Simulation summary

| Compound | Symmetry | Functional | Mean atomic volume [Å³/atom] | lab value |
|---|---|---|---|---|
| cotunnite-type SrH2 | Pnma | RPBE | 15.6 | volume 14.93 Å³/atom (293 K, diffraction) |
| CuF (copper fluoride) | F-43m, no. 216 | DFT-PBEsol | 13.5 | - |
| c-Zr3N4 | I-43d, no. 220 | revPBE | 11.3 | volume 10.94 Å³/atom (diffraction) |
| BaCu2GeS4 | P3_121, no. 152 | r2SCANh | 21.6 | BaCu2GeS4 (P31): volume 21.65 Å³/atom (diffraction) |
| Cs2CO3 | P2_1/c, no. 14 | r2SCAN0 | 21.0 | volume 21.21 Å³/atom (diffraction) |
| BaFe12O19 (barium iron oxide) | P6_3/mmc, no. 194 | DFT-r2SCAN | 10.8 | volume 10.75 Å³/atom (diffraction) |
| alpha-CuInSe2 | - | MS2 | 24.4 | volume 24.24 Å³/atom (diffraction) |
| inverse spinel CuFe2O4 | Imma, no. 74 | DFT-PBEsol | 10.1 | - |